lithium manganese vanadium oxide LiMnVO$_5$ [Pmn2$_1$] by PBE+U -> volume 12.2 Å³/atom
orthorhombic MgSiN$_2$, -2% (100) biaxial strain by SevenNet-0+D3(BJ) (machine-learned potential) -> volume 10.3 Å³/atom
Al$_2$Ga$_4$P$_5$Sb [Cm], +1.6% (010) biaxial strain by GFN1-xTB (tight binding) -> volume 23.3 Å³/atom
ordered Sc$_{0.5}$Al$_{0.5}$N [I$\bar{4}$2d] by r²SCAN -> volume 12.3 Å³/atom
NiFeP$_2$Br$_2$ [Pm], -2.4% (001) biaxial strain by PET-OMat-S (machine-learned potential) (remark: doubtful: it relaxed to a cell whose proportions differ from the given one's by over 8%) -> volume 17.4 Å³/atom
LaPt$_2$GePb [Pmm2] by PBEsol -> volume 21.4 Å³/atom
intermetallic Ta$_2$WOs [Fm$\bar{3}$m] by r²SCAN -> volume 16.4 Å³/atom
Hf2ZrCN2 [I4/mmm], -1.6% biaxial strain in the (001) plane by PBE -> volume 11.9 Å³/atom
Cd$_2$AgCCl [Pmm2], ordered P4mm structure by PBE (remark: doubtful: it relaxed to a cell whose proportions differ from the given one's by over 8%) -> volume 19.0 Å³/atom
scandium copper indium oxide ScCu$_2$InO$_4$ [P$\bar{3}$m1] by PBEsol -> volume 13.3 Å³/atom
GaSb [I-4m2], -0.75% uniaxial strain along [110] by PET-MAD-S 1.6 (machine-learned potential) -> volume 23.4 Å³/atom
fluorite-type Al2Cu [Fm-3m], -3% biaxial strain in the (001) plane by PBE -> volume 15.6 Å³/atom [measured: unstrained Al2Cu (I4/mcm): volume = 14.96 Å³/atom (diffraction)]
intermetallic LaInGa [P$\bar{6}$m2], -1.5% (10$\bar{1}$0) biaxial strain by PBEsol -> volume 25.2 Å³/atom
ordered Al$_{0.75}$Ga$_{0.25}$N [Pm$\bar{3}$m] by SCAN -> volume 8.6 Å³/atom
yttrium scandium nitride Y$_2$Sc$_3$N$_5$ [R$\bar{3}$m] by vdW-DF-C09 -> volume 12.5 Å³/atom
Mg2SiO4 [Fd-3m] by PBE -> volume 9.6 Å³/atom [measured: volume = 9.36 Å³/atom (diffraction)]
intermetallic Fe$_2$PtNi [Pmm2], -0.5% (010) biaxial strain by EAM (force field) -> volume 11.6 Å³/atom
lithium silver hydride LiAg$_2$H$_6$ [P321], -1.5% (10$\bar{1}$0) biaxial strain by PBEsol -> volume 8.7 Å³/atom
MgGeO$_3$ [C2/m], under uniaxial strain of +0.75% in the [100] direction by PBE -> volume 11.4 Å³/atom [measured: unstrained MgGeO3 (C2/c): volume = 10.88 Å³/atom (293 K, diffraction)]
indium phosphide InP by PBEsol -> volume 25.3 Å³/atom [measured: volume = 25.03 Å³/atom (diffraction)]
GaIn$_2$PAs$_2$ [P3m1], under uniaxial strain of +2% in the [0001] direction by PBEsol -> volume 25.7 Å³/atom
orthorhombic CrYO$_3$ by PBEsol (remark: not the ground state) -> volume 10.8 Å³/atom
ordered SnS$_{0.25}$Se$_{0.25}$Te$_{0.5}$ [Pm] by r²SCAN -> volume 30.5 Å³/atom
ordered Ge$_{0.125}$Si$_{0.875}$C [R3m], under uniaxial strain of -3% in the [0001] direction by PET-OMat-S+D3(BJ) (machine-learned potential) -> volume 10.2 Å³/atom
AlBN$_2$ [Pmc2$_1$] by r²SCAN -> volume 8.1 Å³/atom
MgCaOS [R3m] by PBE -> volume 16.2 Å³/atom
ordered W$_{0.5}$Mo$_{0.5}$Te$_2$ [P$\bar{6}$m2], under 6 GPa by rev-vdW-DF2 -> volume 22.9 Å³/atom
ordered W$_{0.25}$Mo$_{0.75}$SSe [Pm], -3% (001) biaxial strain by PET-OMAD-S+D3(BJ) (machine-learned potential) -> volume 16.8 Å³/atom
Cr2ZrTiN4 [Pmm2], +1.5% uniaxial strain along [010] by PBEsol -> volume 9.7 Å³/atom
ordered Sn$_{0.1}$Ge$_{0.9}$ [Imm2], under 2 GPa by PBE+D3 -> volume 24.2 Å³/atom
TiMo3N4 [P2/m] by SCAN -> volume 9.8 Å³/atom
TiWGe [P-62m] by PBEsol -> volume 15.5 Å³/atom